{"compound": "Hg4SSeTe2", "space_group": "R-3m, No. 166", "system": "at 1.5 GPa", "method": "rev-vdW-DF2", "DOS near EF (about ±0.2 eV) [states/eV per atom]": 0.579}
{"compound": "InGa2Al2P5", "space_group": "R3m, No. 160", "method": "r²SCAN", "calculated band gap [eV]": 1.55}
{"compound": "CaPdO3", "space_group": "Cmcm, No. 63", "method": "LDA", "me* [m_0]": 1.00}
{"compound": "Mo4ZnGeC2", "space_group": "P-6m2, No. 187", "method": "LDA", "volume [A^3/atom]": 12.7}
{"compound": "Ca4Bi2O", "space_group": "I4/mmm, No. 139", "method": "BLYP", "volume [A^3/atom]": 27.9}
{"compound": "Ta5Cu", "space_group": "Cmmm, No. 65", "method": "r²SCAN", "DOS near EF (about ±0.2 eV) [states/eV per atom]": 0.641}
{"compound": "Sn2SbAs5", "space_group": "Fmm2", "method": "PBEsol", "DOS near EF (about ±0.4 eV) [states/eV per atom]": 0.416, "highest zone-center phonon frequency of the computed cell [1/cm]": 185.6}
{"compound": "Zr2N2Se", "space_group": "C2/m", "method": "r²SCAN", "volume [A^3/atom]": 15.4}
{"compound": "Li2SrPbAs2", "space_group": "P-3m1, No. 164", "method": "PBEsol", "directional harmonic mean hole mass ⟨1/mh*⟩⁻¹ [m_0]": 0.194, "arithmetic mean of the Voigt and Reuss shear moduli [GPa]": 31.05, "Young's modulus (Voigt–Reuss–Hill average) [GPa]": 75.89, "elastic stiffness c11 [GPa]": 94.28, "elastic stiffness c12 [GPa]": 18.45}
{"compound": "CdZn3TeSe3", "space_group": "Pm", "method": "HSE06", "crystal density [g cm⁻³]": 5.388, "nearest-neighbor distance averaged over all atoms [Å]": 2.522, "a [Å]": 5.915, "unit cell dimension b [Å]": 4.186, "c-axis length [Å]": 8.379, "lattice angle β of the conventional cell [deg]": 90.19}
{"compound": "InGaB2As3Sb", "space_group": "Cm, No. 8", "method": "PBEsol", "DOS near EF (about ±0.4 eV) [states/eV per atom]": 0.120, "arithmetic mean of the Voigt and Reuss shear moduli [GPa]": 47.08, "Young's modulus (Voigt–Reuss–Hill average) [GPa]": 118.4, "highest zone-center phonon frequency of the computed cell [1/cm]": 600.3, "enthalpy of mixing ΔH_mix from the Cm end members In2B2As3Sb and Ga2B2As3Sb [meV per atom]": -3.824, "νH": 0.257}
{"compound": "AgErS2", "space_group": "R-3m, No. 166", "system": "on the lattice of KErS2", "method": "HSEsol", "remark": "doubtful", "calculated band gap [eV]": 2.30}
{"compound": "Zr2Se", "space_group": "P63/mmc, No. 194", "system": "+0.5% biaxial strain in the (11-20) plane", "method": "PET-MAD-S 1.6 (machine-learned potential)", "volume [A^3/atom]": 22.2, "experimental value": "unstrained Zr2Se (Pnnm): volume = 19.91 Å³/atom (diffraction)"}
{"compound": "RhAsSe", "space_group": "P213", "system": "at 10 GPa", "method": "OFR2", "calculated smallest direct gap [eV]": 1.529}
{"compound": "TiSiO4", "space_group": "I41/amd", "method": "evGW0@r2SCAN", "calculated band gap [eV]": 5.09}
{"compound": "delafossite CuAlO2", "space_group": "R-3m", "system": "+3% biaxial strain in the (10-10) plane", "method": "r²SCAN", "remark": "without LO-TO splitting", "highest-frequency Γ mode without LO–TO splitting [1/cm]": 711, "experimental value": "unstrained CuAlO2 (delafossite 3R, R-3m): highest zone-centre phonon = 773 cm⁻¹ (powder, 300 K, Raman spectroscopy)"}